Crystal, Symmetry, System, Functional, Remark, Result, measured
hexagonal FeCoSn intermetallic, No. 194, -, PBEsol+DMFT, -, largest long-lived d-shell local moment in the paramagnetic state 2.128 μB; maximum equal-time d-shell moment 2.470 μB, -
AlB2-type NbB2, P6/mmm, +2.25% shear strain between [1-100] and [11-20], r²SCAN, -, DOS within ~0.2 eV of E_F 0.336 states/eV per atom; mean carrier speed at the Fermi energy 8.380 10⁵ m/s; ΔE vs. the undeformed cell 3.622 meV/atom; stress in shear 5.611 GPa, -
CsHgCl3, Pm-3m, on the lattice of CsPbCl3, r²SCAN, -, bulk elastic modulus 11 GPa, -
tetragonal ordered Ba₀.₅Sr₀.₅TiO₃, No. 123, -, r²SCAN, -, a-axis length 3.956 angstrom; cell length c 7.909 angstrom; calculated density 5.589 g/cm3; average nearest-neighbor distance 2.130 angstrom, -
LiO2Br, P42/ncm, +2.4% biaxial strain in the (001) plane, rev-vdW-DF2, -, ΔE vs. the undeformed cell 1.957 meV/atom; mean in-plane normal stress in the tension-positive convention 1.036 GPa, -
HfWO4, C2/m, -, r²SCAN, -, mean first-shell distance at the W site 1.919 angstrom, -
rhombohedral ordered CdS₀.₂Se₀.₂Te₀.₆, No. 160, +4.5% biaxial (0001) strain at constant perpendicular cell length, PBEsol, -, theoretical minimum vertical band gap 0.159 eV, -
tetragonal Au₃TaTe₄ (gold tantalum telluride), No. 111, +2% biaxial (001) strain at constant perpendicular cell length, PBEsol, -, DOS within ~0.2 eV of E_F 0.122 states/eV per atom; ΔE vs. the undeformed cell 4.604 meV/atom; mean in-plane normal stress in the tension-positive convention 1.273 GPa, -
rhombohedral PbBi₂S₄ (lead bismuth sulfide), No. 166, -, rVV10, -, m_e* 0.22 m0, -
orthorhombic La₈In₆AlTl intermetallic, No. 42, -, PET-MAD-S 1.6 (machine-learned potential), -, mean atomic volume 31.5 Å3/atom, -
Cs2NbO3F, I4mm, on the lattice of Rb2NbO3F, DSH, -, theoretical minimum vertical band gap 5.289 eV, -
tetragonal Hf₂PdAs₄ (hafnium palladium arsenide), No. 115, under +0.75% shear between [110] and [001], rMS-RPBEl, -, DOS within ~0.2 eV of E_F 0.336 states/eV per atom, -
orthorhombic Sc₂S₂Te, No. 71, ε_biax = +3% in the (001) plane, GLLB-SC, -, orientationally averaged effective hole mass (harmonic average) 0.361 m0, -
tetragonal Mg₃LiHg₂ intermetallic, No. 123, -, OFR2, -, formation energy from the elements -0.20 eV/atom, -
ZrB12, Fm-3m, -, HISS, without LO-TO splitting, ω_max(Γ) 1158 cm-1, "highest zone-centre phonon 1090 cm⁻¹ (single crystal, polarised Raman scattering)"
tetragonal Lu₂ScInN (lutetium scandium indium nitride), No. 123, -, revTPSS, -, formation energy from the elements -1.18 eV/atom, -